Calculated properties

r²SCAN+rVV10 gives PdLa₆I₁₀ (P3̄m1) an atomic volume of 39.0 Å³/atom.
r²SCAN predicts that LiOH·H$_{2}$O (C2/m) has an atomic volume of 7.5 Å³/atom. As measured, LiOH·H2O (C2/m) has a volume of 7.59 Å³/atom (diffraction).